Calculated properties

Compound  Symmetry  Case  observed  Method  Remark  Result
hexagonal rhenium diboride  -  at 8 GPa  -  DFT-PBE  -  density of states within about 0.2 eV of the Fermi energy 0.212 states/eV per atom
Ge1 Ru1 Ta1  P4/nmm  -  -  DFT-PBEsol  -  density of states within about 0.2 eV of the Fermi energy 0.610 states/eV per atom; Hill-averaged shear modulus GH 70.73 GPa; modulus of elasticity (Hill average) 190.0 GPa; elastic tensor component C11 252.3 GPa; elastic tensor component C12 141.0 GPa; elastic tensor component C13 170.1 GPa
rock-salt zirconium nitride  Fm-3m  +0.5% uniaxial strain along [110]  ZrN (Fm-3m): plasma energy 7.66 eV (film, 295 K, Drude-Lorentz fit to published optical spectra)  DFT-r2SCAN  -  density of states within about 0.2 eV of the Fermi energy 0.325 states/eV per atom; mean Fermi velocity ⟨vF⟩ 10.42 10⁵ m/s; polarization-averaged intraband plasma energy 8.878 eV; (ρλ)_avg over directions 6.710 10⁻¹⁶ Ω m²; strain-induced change in total energy 0.302 meV atom⁻¹; uniaxial stress σ (positive in tension) 1.662 GPa
AlB2-type VB2  P6/mmm  -  -  DFT (LDA)  -  density of states within about 0.2 eV of the Fermi energy 0.398 states/eV per atom; mean Fermi velocity ⟨vF⟩ 4.985 10⁵ m/s
B1 scandium monoselenide  -  -  -  DFT-r2SCAN  -  density of states within about 0.2 eV of the Fermi energy 0.605 states/eV per atom; mean Fermi velocity ⟨vF⟩ 6.624 10⁵ m/s; polarization-averaged intraband plasma energy 6.005 eV; (ρλ)_avg over directions 9.586 10⁻¹⁶ Ω m²
Lu  P63/mmc  -2% uniaxial strain along [0001]  -  DFT-PBEsol  -  density of states within about 0.2 eV of the Fermi energy 1.495 states/eV per atom; mean Fermi velocity ⟨vF⟩ 3.564 10⁵ m/s; polarization-averaged intraband plasma energy 4.553 eV; bare in-plane plasma frequency ωp,ab 3.835 eV; free-carrier plasma energy in the c direction 5.724 eV; (ρλ)_avg over directions 9.273 10⁻¹⁶ Ω m²
aluminum (Al)  -  at 2.5 GPa  Al (Fm-3m) at ambient pressure: shear modulus 24.5 GPa (annealed), Young's modulus 69 GPa (wire), C11 108.2 GPa (single crystal, 293 K, isothermal); Al (fcc, Fm-3m) at ambient pressure: C12 62 GPa (single crystal, 298 K)  DFT-PBEsol  -  density of states within about 0.2 eV of the Fermi energy 0.375 states/eV per atom; mean Fermi velocity ⟨vF⟩ 14.86 10⁵ m/s; Hill-averaged shear modulus GH 39.96 GPa; modulus of elasticity (Hill average) 105.0 GPa; elastic tensor component C11 138.3 GPa; elastic tensor component C12 71.45 GPa
InSe  Fm-3m  on the lattice of InTe  -  DFT-r2SCAN  -  density of states within about 0.2 eV of the Fermi energy 0.596 states/eV per atom; mean Fermi velocity ⟨vF⟩ 6.954 10⁵ m/s; polarization-averaged intraband plasma energy 5.450 eV; (ρλ)_avg over directions 12.52 10⁻¹⁶ Ω m²
Heusler MgNi2Sb  -  -  -  r²SCAN+SOC  -  density of states within about 0.2 eV of the Fermi energy 0.399 states/eV per atom; mean Fermi velocity ⟨vF⟩ 6.522 10⁵ m/s
Cr1 Pb2  P6222  -  -  DFT (LDA)  -  density of states within about 0.2 eV of the Fermi energy 0.680 states/eV per atom; spin polarization near EF -6.82 %; maximum local spin moment 3.834 μ_B
YAg2B2C  I4/mmm  on the lattice of YNi2B2C  -  DFT-r2SCAN  -  density of states within about 0.2 eV of the Fermi energy 0.207 states/eV per atom; polarization-averaged intraband plasma energy 5.759 eV; bare in-plane plasma frequency ωp,ab 5.885 eV; free-carrier plasma energy in the c direction 5.498 eV; (ρλ)_avg over directions 13.06 10⁻¹⁶ Ω m²; basal-plane ρλ 12.25 10⁻¹⁶ Ω m²
A15 Mo3Ge  Pm-3n  -  -  DFT (LDA)  -  density of states within about 0.2 eV of the Fermi energy 0.511 states/eV per atom
copper (Cu)  -  -  -  revPBE  -  density of states within about 0.2 eV of the Fermi energy 0.288 states/eV per atom; mean Fermi velocity ⟨vF⟩ 11.31 10⁵ m/s
hcp lithium  -  -  Li (bcc, Im-3m): Young's modulus 11.7 GPa; Li (phase not stated): shear modulus 4.24 GPa (83 K)  DFT-PBEsol  -  density of states within about 0.2 eV of the Fermi energy 0.492 states/eV per atom; mean Fermi velocity ⟨vF⟩ 7.660 10⁵ m/s; Hill-averaged shear modulus GH 5.73 GPa; modulus of elasticity (Hill average) 15.09 GPa; elastic tensor component C11 23.26 GPa; elastic tensor component C12 13.49 GPa
D022 vanadium trialuminide  -  -  -  DFT (LDA)  -  density of states within about 0.2 eV of the Fermi energy 0.203 states/eV per atom; mean Fermi velocity ⟨vF⟩ 2.172 10⁵ m/s
Ti2CGe MAX phase  P63/mmc  +0.75% uniaxial strain along [0001]  -  DFT-r2SCAN  doubtful  density of states within about 0.2 eV of the Fermi energy 0.392 states/eV per atom
TiC2  P6/mmm  on the lattice of TiB2  -  DFT (LDA)  -  density of states within about 0.2 eV of the Fermi energy 0.411 states/eV per atom; mean Fermi velocity ⟨vF⟩ 6.482 10⁵ m/s
cubic Laves phase CaIr2  -  -  -  DFT-r2SCAN  -  density of states within about 0.2 eV of the Fermi energy 0.890 states/eV per atom
Al2 As2 La1  P-3m1  -  -  rSCAN  -  density of states within about 0.2 eV of the Fermi energy 0.579 states/eV per atom
VNbCB  R3m  on the lattice of VNbCN  -  DFT-PBE  -  density of states within about 0.2 eV of the Fermi energy 0.453 states/eV per atom; mean Fermi velocity ⟨vF⟩ 3.829 10⁵ m/s
Ag1 In1  P3m1  -  -  BLYP  doubtful  density of states within about 0.2 eV of the Fermi energy 0.394 states/eV per atom; mean Fermi velocity ⟨vF⟩ 9.630 10⁵ m/s
sodium iron arsenide (NaFeAs)  P4/nmm  -  -  LDA (VWN)  -  density of states within about 0.2 eV of the Fermi energy 0.531 states/eV per atom
hexagonal nickel selenide  P63/mmc  -  -  DFT-r2SCAN  -  density of states within about 0.2 eV of the Fermi energy 0.628 states/eV per atom; mean Fermi velocity ⟨vF⟩ 4.051 10⁵ m/s; Hill-averaged shear modulus GH 25.83 GPa; modulus of elasticity (Hill average) 72.52 GPa; elastic tensor component C11 173.1 GPa; elastic tensor component C12 124.0 GPa
C2 V1 Zr1  P-6m2  -  -  DFT-r2SCAN  -  density of states within about 0.2 eV of the Fermi energy 0.354 states/eV per atom; mean Fermi velocity ⟨vF⟩ 4.151 10⁵ m/s; Hill-averaged shear modulus GH 74.53 GPa; modulus of elasticity (Hill average) 199.0 GPa; elastic tensor component C11 260.9 GPa; elastic tensor component C12 215.4 GPa
Mo1 Ta1 Ti1  P3m1  on the lattice of TaWMo  -  AM05  -  density of states within about 0.2 eV of the Fermi energy 1.138 states/eV per atom
Zr2CN  R-3m  -  -  DFT-r2SCAN  -  density of states within about 0.2 eV of the Fermi energy 0.245 states/eV per atom; mean Fermi velocity ⟨vF⟩ 8.542 10⁵ m/s
RuRhAgAl  F-43m  -  -  DFT (LDA)  -  density of states within about 0.2 eV of the Fermi energy 1.131 states/eV per atom; mean Fermi velocity ⟨vF⟩ 2.940 10⁵ m/s
Ag2 Ni1 Rh1  P4/mmm  -  -  DFT (LDA)  doubtful: a missing or small moment may come from starting with too little spin, or none  density of states within about 0.2 eV of the Fermi energy 1.656 states/eV per atom; mean Fermi velocity ⟨vF⟩ 2.349 10⁵ m/s; maximum local spin moment 0.000 μ_B
tetragonal lanthanum dicarbide  -  -  -  DFT-PBE  -  density of states within about 0.2 eV of the Fermi energy 0.343 states/eV per atom; mean Fermi velocity ⟨vF⟩ 7.144 10⁵ m/s
cubic tantalum carbide  -  -  plasma energy 7.9 eV (fit to optical phase data)  DFT-PBEsol  -  density of states within about 0.2 eV of the Fermi energy 0.313 states/eV per atom; mean Fermi velocity ⟨vF⟩ 9.623 10⁵ m/s; polarization-averaged intraband plasma energy 8.293 eV; (ρλ)_avg over directions 6.961 10⁻¹⁶ Ω m²
beta-LiAl  Fd-3m  at 10 GPa  -  DFT-PBEsol  -  density of states within about 0.2 eV of the Fermi energy 0.161 states/eV per atom; mean Fermi velocity ⟨vF⟩ 5.242 10⁵ m/s; (ρλ)_avg over directions 32.29 10⁻¹⁶ Ω m²
alpha′-Ag3In  Pm-3m  -1% biaxial strain in the (001) plane  -  DFT-r2SCAN  doubtful  density of states within about 0.2 eV of the Fermi energy 0.285 states/eV per atom